DFT results

compound	symmetry	method	remark	result	measured
S6 Se4 W5	Cm	PET-OMAD-S+D3(BJ) (machine-learned potential)	-	Hill-averaged shear modulus GH 49.62 GPa; Hill-averaged Young's modulus 121.8 GPa; Voigt-Reuss-Hill Poisson ratio ν_VRH 0.228	-
Al2 C1 Hf6 N1	C2/m	PET-MAD-S 1.6 (machine-learned potential)	-	Hill-averaged shear modulus GH 91.16 GPa; Hill-averaged Young's modulus 221.7 GPa; max. Γ phonon freq. (computed cell) 566.5 cm⁻¹; ΔE_mix vs. Cmcm Hf₃AlN and Cmcm Hf₃AlC -0.221 meV atom⁻¹; Voigt-Reuss-Hill Poisson ratio ν_VRH 0.216; isotropic aggregate VP 4.719 km s⁻¹	-
Ag2 P2 S1 Te5	C2	PET-OMat-S (machine-learned potential)	doubtful: it relaxed to a cell whose proportions differ from the given one's by over 8%	Hill-averaged shear modulus GH 5.93 GPa; Hill-averaged Young's modulus 16.31 GPa; max. Γ phonon freq. (computed cell) 451.4 cm⁻¹; ΔE_mix vs. C2/m AgPS₃ and C2/m AgPTe₃ -1.064 meV atom⁻¹; Voigt-Reuss-Hill Poisson ratio ν_VRH 0.376; isotropic aggregate VP 2.341 km s⁻¹	-
Al2In2AsSb3	Amm2	PET-OMAD-S (machine-learned potential)	-	Hill-averaged shear modulus GH 23.91 GPa; Hill-averaged Young's modulus 61.89 GPa; max. Γ phonon freq. (computed cell) 314.6 cm⁻¹; ΔE_mix vs. Amm2 Al₄AsSb₃ and Amm2 In₄AsSb₃ 7.028 meV atom⁻¹; Voigt-Reuss-Hill Poisson ratio ν_VRH 0.294; empirically estimated Vickers hardness 3.610 GPa	-
MoCrAl	I4mm	SevenNet-l3i5 (machine-learned potential)	-	Hill-averaged shear modulus GH 57.97 GPa; Hill-averaged Young's modulus 156.2 GPa; second-order elastic constant C11 211.8 GPa; second-order elastic constant C12 160.1 GPa; second-order elastic constant C13 131.7 GPa; second-order elastic constant C33 268.3 GPa	-
In2 P1 Sb1	R3m	PET-OMat-S (machine-learned potential)	-	Hill-averaged shear modulus GH 20.62 GPa; Hill-averaged Young's modulus 53.43 GPa; second-order elastic constant C11 75.36 GPa; second-order elastic constant C12 27.68 GPa; second-order elastic constant C13 24.89 GPa; second-order elastic constant C33 86.52 GPa	-
O3 Y2	R-3c	MACE-MPA-0+D3(BJ) (machine-learned potential)	-	Hill-averaged shear modulus GH 59.73 GPa; Hill-averaged Young's modulus 156.6 GPa; second-order elastic constant C11 246.8 GPa; second-order elastic constant C12 131.0 GPa; second-order elastic constant C13 88.08 GPa; second-order elastic constant C33 170.9 GPa	O3 Y2 (Ia-3): shear modulus = 65.9 GPa (ceramic, dynamic elastic sphere resonance), Young's modulus = 181.1 GPa (polycrystal, 293 K)
Cd1 Hg1 S5 Zn3	R3m	PET-OMat-S (machine-learned potential)	-	Hill-averaged shear modulus GH 24.66 GPa; Hill-averaged Young's modulus 65.02 GPa; second-order elastic constant C11 89.98 GPa; second-order elastic constant C12 43.76 GPa; second-order elastic constant C13 39.06 GPa; second-order elastic constant C33 114.8 GPa	-
Al2 Ga1 O6 Sc1	R3	r2SCAN	-	Hill-averaged shear modulus GH 111.8 GPa; Hill-averaged Young's modulus 287.7 GPa; second-order elastic constant C11 408.4 GPa; second-order elastic constant C12 173.9 GPa; second-order elastic constant C13 123.2 GPa; second-order elastic constant C33 368.7 GPa	-
Cl1 F3 Na4	Pm-3m	optB88-vdW	-	Hill-averaged shear modulus GH 25.22 GPa; Hill-averaged Young's modulus 61.99 GPa; Voigt-Reuss-Hill Poisson ratio ν_VRH 0.229; isotropic aggregate VP 5.422 km s⁻¹; shear sound speed (polycrystalline) 3.214 km s⁻¹; θD from the mean sound velocity 423.4 K	-
Co2 Cu1	C2/m	MACE-MPA-0 (machine-learned potential)	-	Hill-averaged shear modulus GH 70.19 GPa; Hill-averaged Young's modulus 183.9 GPa; Voigt-Reuss-Hill Poisson ratio ν_VRH 0.310; isotropic aggregate VP 5.356 km s⁻¹; shear sound speed (polycrystalline) 2.810 km s⁻¹; θD from the mean sound velocity 417.0 K	-
Al2 As1 Sb1	P-4m2	PBEsol	-	Hill-averaged shear modulus GH 33.21 GPa; Hill-averaged Young's modulus 84.48 GPa; ΔE_mix vs. F-43m AlSb and F-43m AlAs 33.42 meV atom⁻¹	-
zinc-blende InAs	F-43m	GFN1-xTB (tight binding)	-	Hill-averaged shear modulus GH 12.92 GPa; Hill-averaged Young's modulus 35.83 GPa; second-order elastic constant C11 63.42 GPa; second-order elastic constant C12 47.32 GPa; second-order elastic constant C44 17.74 GPa; Voigt-Reuss-Hill Poisson ratio ν_VRH 0.387	shear modulus = 28 GPa, Young's modulus = 74 GPa, C11 = 83.29 GPa, C12 = 45.26 GPa (zinc blende, 300 K), C44 = 39.59 GPa (zinc blende, 300 K), Poisson's ratio = 0.3
Ga1 In5 P6	P31m	PET-OMAD-S (machine-learned potential)	-	Hill-averaged shear modulus GH 31.52 GPa; Hill-averaged Young's modulus 81.58 GPa; max. Γ phonon freq. (computed cell) 342.3 cm⁻¹; ΔE_mix vs. P63mc GaP and P63mc InP 5.456 meV atom⁻¹; Voigt-Reuss-Hill Poisson ratio ν_VRH 0.294; empirically estimated Vickers hardness 4.759 GPa	-
Hf2 S1 Se1 Si2	P4mm	PBEsol	doubtful	Hill-averaged shear modulus GH 87.63 GPa; Hill-averaged Young's modulus 214.4 GPa; second-order elastic constant C11 254.4 GPa; second-order elastic constant C12 78.66 GPa; second-order elastic constant C13 88.98 GPa; second-order elastic constant C33 162.9 GPa	-
O4 Sn1 Ti1	Pmmm	r2SCAN	-	Hill-averaged shear modulus GH 107.8 GPa; Hill-averaged Young's modulus 278.2 GPa	-